{"compound": "CuCNSe", "space_group": "R3m", "method": "PBEsol", "calculated band gap [eV]": 1.82}
{"compound": "Ga2AlN2P", "space_group": "Imm2", "system": "+0.5% biaxial strain in the (100) plane", "method": "B1WC", "calculated band gap [eV]": 1.01}
{"compound": "AgCuZnSiSe4", "space_group": "I-4", "method": "HSE12", "calculated band gap [eV]": 1.82}
{"compound": "KBaP", "space_group": "F-43m", "method": "PBEsol+SOC", "calculated band gap [eV]": 1.00}
{"compound": "CeCuGe", "space_group": "P63/mmc", "system": "+1.6% biaxial strain in the (0001) plane", "method": "HSE06", "calculated band gap [eV]": 0.00}
{"compound": "BaMgO2", "space_group": "P4/nmm", "system": "at 4 GPa", "method": "LDA", "calculated band gap [eV]": 2.67}
{"compound": "hafnium monosilicide (HfSi)", "space_group": "Cmcm", "method": "HISS", "calculated band gap [eV]": 0.00}
{"compound": "Li2ZnSnS4", "space_group": "I-42m", "method": "HSE06@PBE", "calculated band gap [eV]": 2.88, "observed": "Li2ZnSnS4 (Pc): band gap 2.87 eV (powder, diffuse reflectance)"}
{"compound": "Zr3PdPt2Zn3In3", "space_group": "Imm2", "system": "at 10 GPa", "method": "LDA", "calculated band gap [eV]": 0.00}
{"compound": "Nb2W2CN", "space_group": "I-4m2", "method": "WC", "calculated band gap [eV]": 0.00}
{"compound": "LaCoPoO6", "space_group": "P312", "method": "PBEsol", "calculated band gap [eV]": 0.63}
{"compound": "gallium monosulfide (GaS)", "space_group": "Pnnm", "method": "HSE06", "calculated band gap [eV]": 2.64, "observed": "GaS (beta polytype, hexagonal, P63/mmc): band gap 2.59 eV (77 K)"}
{"compound": "InAl2NP2", "space_group": "I-4m2", "method": "TPSSh", "calculated band gap [eV]": 0.91}
{"compound": "ordered W0.75Mo0.25", "space_group": "Fm-3m", "method": "HSE06", "calculated band gap [eV]": 0.00}
{"compound": "BaAgZnGa2", "space_group": "I-4m2", "method": "PBEsol", "calculated band gap [eV]": 0.00}
{"compound": "ZrTa2Mo", "space_group": "P4/mmm", "method": "PBEsol", "calculated band gap [eV]": 0.00}